## akimotoite (magnesium metasilicate) (R-3)
DFT-LDA results
conduction-band effective mass: 0.41 m_e

## K4HF3 (P4/mmm)
DFT (PBEsol) results
calculated minimum direct band gap: 4.173 eV

## Li4C2PN3 (Amm2), uniaxially strained by +2.4% along [001], zero transverse strain
HSE06@PBE results
calculated band-gap energy: 3.10 eV

## HfMoSi4 (Cmme)
DFT (PBE) results
formation energy per atom: -0.38 eV atom⁻¹

## Mg2SSe (P3m1), +2% uniaxial strain along [0001]
r2SCAN+D3(BJ) results
strain energy: 1.741 meV atom⁻¹
uniaxial tensile stress (negative in compression): 1.234 GPa

## NaAgClI (P4/mmm)
MACE-MPA-0 (machine-learned potential) results
mean atomic volume: 27.8 Å³/atom

## AlTaO4 (aluminium tantalate) (I-4m2)
DFT (PBE) results
mean atomic volume: 11.8 Å³/atom
observed: AlTaO4 (C2/m): volume = 11.73 Å³/atom (diffraction)

## RbKSn2O3 (R-3m), under biaxial strain of +1% in the (0001) plane
DFT (PBEsol) results
lowest zone-center optical phonon frequency (negative if imaginary): -34.27 cm-1

## 4H-zinc sulphide (P63mc), initially P63mc
Stillinger-Weber (force field) results
mean atomic volume: 19.7 Å³/atom
observed: volume = 19.81 Å³/atom (4-layer polytype, diffraction)

## W3Mo2 (Fmmm)
DFT (PBEsol) results
a-axis lattice constant: 3.145 Å
lattice constant b: 4.450 Å
lattice constant c: 22.27 Å
calculated density: 15.84 g cm⁻³
average nearest-neighbor distance: 2.724 Å
shortest Mo–X distance (X in the first shell): 2.723 Å

## rock-salt BaO (Fm-3m)
DFT (r2SCAN) results
mean atomic volume: 21.6 Å³/atom

## SnWO5 (Pmn21)
DFT (PBE) results
conduction-band effective mass: 0.66 m_e

## SiSn (Pmma)
DFT (PBEsol) results
lowest zone-center optical phonon frequency (negative if imaginary): 33.50 cm-1

## Ga2PAs (P3m1)
DFT (PBE) results
remark: without LO-TO splitting
highest-frequency Γ mode without LO–TO splitting: 336 cm-1

## zincblende cadmium telluride, under biaxial strain of +1% in the (111) plane
DFT (PBEsol) results
mean atomic volume: 34.3 Å³/atom
observed: unstrained CdTe (F-43m): volume = 34.01 Å³/atom (diffraction)

## InAlSb2 (P3m1)
DFT (PBEsol) results
calculated minimum direct band gap: 0.348 eV